Computed values

orthorhombic Cd2ZnS2Se [Imm2], (010) plane strained biaxially by -1.6% | DFT (PBEsol) | volume: 23.4 Å³ per atom
hexagonal HfSiC2 [P6_3mc] | r2SCAN meta-GGA | volume: 13.1 Å³ per atom
RbFePBr [Cc], +1% uniaxial strain along [001] | DFT (PBE) (remark: doubtful) | volume: 29.4 Å³ per atom
AlSb | PET-OMat-S+D3(BJ) (machine-learned potential) | volume: 29.1 Å³ per atom [experiment: volume = 28.86 Å³/atom (diffraction)]
CaZnH4 [Cmmm] | SevenNet-l3i5 (machine-learned potential) (remark: doubtful: it relaxed to a cell whose proportions differ from the given one's by over 8%) | volume: 11.3 Å³ per atom
hcp Hf [P63/mmc] | r2SCAN meta-GGA | volume: 22.5 Å³ per atom [experiment: volume = 22.35 Å³/atom (diffraction)]
tetragonal TiCo2Al [P4/mmm], (110) plane strained biaxially by +1% | EAM (force field) | volume: 13.8 Å³ per atom
tetragonal ZrCd3 [I4/mmm] | DFT (PBEsol) | volume: 20.4 Å³ per atom [experiment: ZrCd3 (P4/mmm): volume = 20.99 Å³/atom (diffraction)]